CdCu₂GeTe₄ (I4̄2m), ε = +2% along [001], all other strain components zero | HSE | theoretical energy band gap: 0.61 eV
La3Au3Sb4 (I-43d) | r²SCAN | theoretical energy band gap: 0.76 eV [observed: band gap = 0.15 eV (polycrystal, optical reflectivity)]
Co₂NiTi (P4/mmm), keeping the TiRhCo₂ lattice | DFT-LDA | theoretical energy band gap: 0.00 eV
Pt₂SnY (P6₃/mmc), ε = +3% along [11̄00], all other strain components zero | r²SCAN | theoretical energy band gap: 0.00 eV